Calculated properties

- hexagonal Ba3P in P6_3/mcm, 4 GPa: DFT-PBEsol lowest zone-center optical phonon frequency (negative if imaginary) -37.55 cm^-1
- hexagonal HfMoN2 in P-6m2: DFT-PBEsol mean atomic volume 11 Å³/atom
- cubic LiMg2Tl in Fm-3m: DFT-PBE mass density 5.034 g/cm³, average nearest-neighbour interatomic distance 3.031 angstrom, length of lattice vector a 7.000 angstrom, mean bond length between the Tl site and its 8 nearest neighbours 3.031 angstrom; vs experiment: a = 6.837 Å (diffraction)
- trigonal Ge2Sc2Te5 in P-3m1, (0001)-plane biaxial strain: +1.2%: rVV10 length of lattice vector a 4.285 angstrom, unit cell dimension c 17.09 angstrom, mass density 5.333 g/cm³, average nearest-neighbour interatomic distance 2.969 angstrom, shortest Ge nearest-neighbour distance 3.028 angstrom, longest Ge–neighbour distance in the first coordination sphere 3.060 angstrom
- rhombohedral B5P3As2 in R3m, (0001)-plane biaxial strain: +2%: SCAN electron effective mass m* 0.33 m_0
- rhombohedral Cu2SSe in R-3m: PET-OMat-S (machine-learned potential) Debye temperature from elastic constants 321.2 K
- trigonal Hf3CN2 in P-3m1, [0001] axis strained uniaxially by -1%: optB88-vdW DOS within ~0.2 eV of E_F 0.257 states/eV per atom
- monoclinic LaP5 in P2_1/m, (001)-plane biaxial strain: +1.5%: MACE-MPA-0+D3(BJ) (machine-learned potential) (remark: doubtful: it relaxed to a cell whose proportions differ from the given one's by over 8%) mean atomic volume 20 Å³/atom